Simulation summary

Al5PAs3Sb(11-20) [R3m, No. 160], 4.0-Å-thick slab; DFT-HSE06; calculated band gap 2.64 eV
Mg2CdZnS4 (magnesium cadmium zinc sulfide) [Pm, No. 6]; HSE06@PBE; calculated band gap 3.14 eV
GaAlO3 [R32]; DFT-PBEsol; calculated band gap 4.01 eV; vs expt.: GaAlO3 (alloy, R-3c): band gap = 6.45 eV (film, XPS energy-loss onset)
K3AuGe4 (potassium gold germanide) [Pmmn, No. 59], (100) surface plane, 13.1-Å-thick slab; DFT-PBEsol; calculated band gap 0.56 eV
Zr2Br3Cl5 [P1, No. 1]; HSE06@PBE; calculated band gap 4.52 eV
PdNiGeSi, (100) film, about 8 Å thick (on the ordered crystal's own axes), with Zr for the outermost Ge; DFT-PBE; calculated band gap 0.00 eV
ferroelectric LiTaO3(11-20) [R3c, No. 161], 10.3-Å-thick slab; DFT-PBEsol; calculated band gap 3.46 eV; vs expt.: bulk LiTaO3 (R3c): band gap = 4.71 eV (UV absorption edge)
W2S3Se [Pm, No. 6], 2D sheet, 1L nanosheet; HSE06@PBE; calculated band gap 2.34 eV
CuPt-ordered InGaAs2(11-20) [R3m, No. 160], 6.2-Å-thick slab; DFT-HSE06; calculated band gap 0.93 eV; vs expt.: bulk Ga0.5In0.5As (alloy, F-43m): band gap = 0.75 eV
wurtzite AlN(11-20), 4.7-Å-thick slab; HSE03; calculated band gap 2.95 eV; vs expt.: bulk AlN (2H, P63mc): band gap = 6.2 eV (300 K)
intermetallic CuAl3 [R-3m, No. 166]; DFT-PBEsol; calculated band gap 0.00 eV
K2PtSi2 (potassium platinum silicide) [P-3m1, No. 164], (11-20) surface plane, 8.6-Å-thick slab; revPBE (remark: doubtful: the gap is so narrow that the bands may be crossed or inverted); calculated band gap 0.04 eV
WGeSi, (110) film, about 9 Å thick, with Pt for the outermost Ge; SCAN; calculated band gap 0.00 eV
cuprite Cu2O; DFT-PBEsol; calculated band gap 0.53 eV; vs expt.: band gap = 2.1 eV (direct)
rutile GeO2 [P42/mnm], (001) surface, 5.8 Å film; DFT-PBE; calculated band gap 2.23 eV; vs expt.: bulk GeO2 (rutile, P42/mnm): band gap = 4.6 eV (single crystal, spectroscopic ellipsometry)
MgCdSSe [P3m1], (11-20) surface, 6.3 Å film; HSE06@PBE; calculated band gap 3.31 eV